Computed values

With r2SCAN+U, we obtain for AuGe7V16O48 in P-1 (remark: the magnetic order is undecided) a largest atom-resolved magnetic moment of 0.84 Bohr magnetons, a μ0M of 0.14 T and an energy of the lowest non-ferromagnetic order relative to the ferromagnetic state of 0.0 meV per magnetic atom.

With r2SCANh, we obtain for Sn₃InCd₄Ag₇EuTe₁₂S₄ in P1, no. 1 a net magnetic moment μ of 0.2 μB/atom.

With DFT-r2SCAN, we obtain for Cs2PbW3O12 in R32 a volume per atom of 16 Å³ per atom.

Calculations on Si₉O₁₇ in P3₁, no. 144 with DFT-r2SCAN yield a bulk modulus B of 49 GPa.

Calculations on Na4Al3HSi3O14 in Cc with DFT-r2SCAN yield a volume per atom of 14 Å³ per atom.

With DFT-r2SCAN, we obtain for WNaSiBP₄ in R3m, no. 160 a volume per atom of 16 Å³ per atom.

With DFT-r2SCAN, we obtain for the D019 Ir₃Mo(0001) surface a ΔE_CO* (r2SCAN) of -2.03 eV.

With DFT-r2SCAN, we obtain for NaGeNbO5 in P21/c a volume per atom of 13 Å³ per atom. Experiment gives it a volume of 12.87 Å³/atom (diffraction).

Calculations on LaBN₂ in R-3c, no. 167 with DFT-HSE06 yield a net magnetic moment μ of 0.0 μB/atom.

With r2SCAN+rVV10, we obtain for tantala in C2/m, no. 12 a bulk modulus B of 71 GPa.

Calculations on RhGa₃O₆ in P2₁/c, no. 14 with DFT-HSE06 yield a calculated band gap of 3.4 eV.

Calculations on SmNiO3 in Pnma with r2SCAN+U yield a bulk modulus B of 179 GPa. In the lab, it shows a bulk modulus of 167 GPa (powder, synchrotron XRD in a diamond anvil cell).